Benchmark for LiSrB3S6 (Cc)

Volume
- calculated, DFT (r2SCAN): 21.12 Å³/atom
- calculated, PBE+D3: 20.58 Å³/atom
- calculated, PET-OMAD-S (machine-learned potential): 20.4 Å³/atom
- calculated, r²SCAN+rVV10: 20.46 Å³/atom
- calculated, DFT (PBE): 21.79 Å³/atom
- experiment: 20.75 Å³/atom (diffraction)